Simulation summary

| crystal | space group | system | functional | cell volume per atom [A^3/atom] | experiment |
|---|---|---|---|---|---|
| Ni₂PdVGe₂ | P4mm | P = 10 GPa | MS-PBEl | 13 | - |
| marcasite-type RuSb₂ | - | - | LDA | 20 | volume 21.05 Å³/atom (diffraction) |